{"formula": "tetragonal PtSi", "sg": "#129", "xc": "PBEsol", "phonon-limited resistivity at 300 K [μΩ cm]": 9.5, "expt.": "PtSi (Pnma): resistivity 28 μΩ cm"}
{"formula": "Cu3Al", "sg": "P63/mmc", "xc": "PBEsol", "phonon-limited resistivity at 300 K [μΩ cm]": 4.3}
{"formula": "cubic La3Ge", "sg": "#221", "xc": "PBEsol", "remark": "doubtful", "phonon-limited resistivity at 300 K [μΩ cm]": 83.4}
{"formula": "tetragonal CaPtAl3", "sg": "#107", "xc": "PBEsol", "phonon-limited resistivity at 300 K [μΩ cm]": 12.5}
{"formula": "tetragonal WP", "sg": "#109", "xc": "PBEsol", "phonon-limited resistivity at 300 K [μΩ cm]": 25.6, "expt.": "WP (orthorhombic MnP-type (B31), Pnma): resistivity 40 μΩ cm (single crystal, 295 K, four-probe resistivity)"}
{"formula": "orthorhombic CoNiGe2", "sg": "#26", "xc": "r2SCAN", "phonon-limited resistivity at 300 K [μΩ cm]": 34.6}
{"formula": "tetragonal Hf2NbSi", "sg": "#123", "xc": "PBEsol", "phonon-limited resistivity at 300 K [μΩ cm]": 29.5}
{"formula": "tetragonal Sc2ZnGa", "sg": "#123", "xc": "PBEsol", "phonon-limited resistivity at 300 K [μΩ cm]": 22.2}